formula; symmetry; functional; remark; average electron effective mass [m0]; experiment
B2GeP2Si3; C2; PBEsol; doubtful; 0.32; -
Br2ClNa3; P-3m1; PBEsol+SOC; -; 0.33; -
Al2C3N6; R-3c; r²SCAN; -; 0.95; -
C6Ge2HfTi3; P3m1; HSE06; doubtful; 0.87; -
Ba2O2SeTeZn2; P3m1; PBEsol; -; 0.21; -
aluminum orthoarsenate; F-43m; BLYP; -; 0.51; -
Mg3Se4Zn; P4/mmm; r²SCAN; -; 0.27; -
CuAu-ordered copper indium disulfide; P-4m2; TASK; -; 0.16; CuInS2 (I-42d): electron mass 0.16 m_e
BaBeGeO4; Cm; LDA; -; 0.46; -
RbLi2SeCl; I4mm; r²SCAN; -; 0.41; -
HNaRb2Te; P4/mmm; PBEsol; -; 0.40; -
MnHfCl6; R-3; r²SCAN; -; 1.26; -